Formula	Space group	System	Functional	Result	experimental value
BaSrTi<sub>2</sub>O<sub>6</sub>	R3m	-	mBJ	average electron effective mass 1.53 m0	-
CoPtNi<sub>2</sub>Al<sub>4</sub>	I4/mmm	-	r²SCAN	DOS near E<sub>F</sub> (about ±0.4 eV) 0.340 states/eV per atom; spin polarization ratio near the Fermi energy -6.53 %; highest spin moment of any atom 1.347 Bohr magnetons	-
Bi<sub>3</sub>SbS<sub>2</sub>Te<sub>4</sub>	P1	neutral Te-site vacancy (next to 1 Bi and 2 Sb), cell size N<sub>atoms</sub> = 30	r2SCAN+D3(BJ)	average nearest-neighbor outward relaxation at the defect site -0.242 Å; largest host-atom relaxation distance 0.764 Å	-
Hf<sub>3</sub>Ru<sub>4</sub>Al	R-3m	W incorporated on the Hf sublattice (14-fold site), on 1 of 12 sublattice sites	PBEsol+DMFT	largest persistent d-electron local moment in the paramagnet 0.053 Bohr magnetons; largest instantaneous d-electron local moment 1.454 Bohr magnetons	-
Mg<sub>3</sub>NiIn<sub>3</sub>Ge<sub>2</sub>(10-10) surface	P-62m	6.3 Å thick film	r²SCAN	workfunction 4.25 eV	-
Mn2NiAl3	P4/mmm	(101) surface, 8.0 Å film	MGGAC	magnetization M 1.14 μB/atom	-
Ta<sub>2</sub>WMo<sub>2</sub>	Fmm2	-	r²SCAN	E<sub>form</sub> -0.09 eV atom⁻¹	-
CaSiN<sub>2</sub>	Pna2<sub>1</sub>	S incorporated on the N sublattice (site 2 of 2), on 1 of 16 sublattice sites	HSE	calculated largest E<sub>g</sub> near the Fermi energy 4.061 eV; calculated energy of the lowest unoccupied state relative to the highest occupied state 0.000 eV	undoped CaSiN2 (Pbca): optical gap = 4.5 eV (at an unstated temperature, by diffuse reflectance)